Simulation summary

DFT (r2SCAN) run on Na2CrO4 [R-3, No. 148] finished: frequency of the lowest Γ-point optical mode (negative values denote imaginary frequencies) = 49.24 cm-1, average high-frequency dielectric constant = 2.555, directionally averaged long-wavelength refractive index = 1.598, ne − no = 0.003; vs lab value: Na2CrO4 (Cmcm): refractive index 1.788 (powder, at 589 nm, greatest principal value, grain immersion in white light)
PBEsol+DMFT run on Ti4N3O [Cmmm, No. 65], lattice fixed to that of Ti4C3O finished: computed energy band gap = 0.00 eV
DFT (r2SCAN) run on K2NbCl2Br4 [C2/m, No. 12], under 1 GPa finished: electronic DOS in a window of about ±0.2 eV centered on the Fermi energy = 0.972 states/eV per atom
DFT (r2SCAN) run on LiBGeS4 [I-4, No. 82], ordered, space group I-4, 78% unlike pairs finished: formation enthalpy = -0.69 eV per atom
SevenNet-0 (machine-learned potential) run on ordered KLiSe0.5Te0.5 [P4mm, No. 99] finished: formation enthalpy = -1.15 eV per atom
hybrid DFT (HSE06) run on MnNiSb2 [P-3m1, No. 164] (remark: not the ground state) finished: computed energy band gap = 0.00 eV
DFT (LDA) run on Y2RuCo3 [R-3m, No. 166] finished: electronic DOS in a window of about ±0.2 eV centered on the Fermi energy = 1.222 states/eV per atom, maximum spin magnetic moment on a single atom = 0.000 Bohr magnetons, spin polarisation in the vicinity of the Fermi level = -13.75 %
r2SCAN-L run on IrCo8 [I4/mmm], at 4 GPa finished: electronic DOS in a window of about ±0.2 eV centered on the Fermi energy = 1.107 states/eV per atom, spin polarisation in the vicinity of the Fermi level = -59.70 %, maximum spin magnetic moment on a single atom = 1.711 Bohr magnetons
DFT (r2SCAN) run on Ge4Si5C3 [P3m1, No. 156], (0001) biaxial strain, ε∥ = +1.6%, ε⊥ = 0 finished: average nearest-neighbor distance = 2.087 Å, distance from carbon to the closest atom in its first coordination shell = 1.894 Å, distance from C to its farthest first-shell neighbor = 2.167 Å
hybrid DFT (HSE06) run on Sr2VNbO6 [C2/m, No. 12], ferromagnetic (remark: doubtful) finished: maximum spin magnetic moment on a single atom = 1.507 Bohr magnetons
DFT (LDA) run on HfMnCoPt [Pmmm, No. 47] (remark: without LO-TO splitting) finished: maximum zone-center phonon frequency (no LO-TO splitting) = 262 cm-1
hybrid DFT (HSE06) run on ordered W0.5Mo0.5S1.5Se0.5, free-standing 2D crystal finished: electron effective mass m* = 0.36 m0
rMS-RPBEl run on Ba7Bi3O2 [I4/mmm, No. 139] finished: electronic DOS in a window of about ±0.4 eV centered on the Fermi energy = 0.458 states/eV per atom
SCAN+rVV10 run on rock salt CdS [Fm-3m, No. 225], +2.4% (111) biaxial strain finished: E_strain = 8.600 meV atom⁻¹, average in-plane stress (σxx + σyy)/2 (tensile > 0) = 3.243 GPa
PBEsol+DMFT run on Fe2GaC [P-6m2, No. 187] finished: long-time d-shell moment in the paramagnet (maximum over sites) = 0.711 Bohr magnetons, largest instantaneous d-shell magnetic moment = 1.835 Bohr magnetons, mass enhancement m*/m = 2.025
DFT (r2SCAN) run on LiRhSi2O6 [R3, No. 146] finished: formation enthalpy = -2.15 eV per atom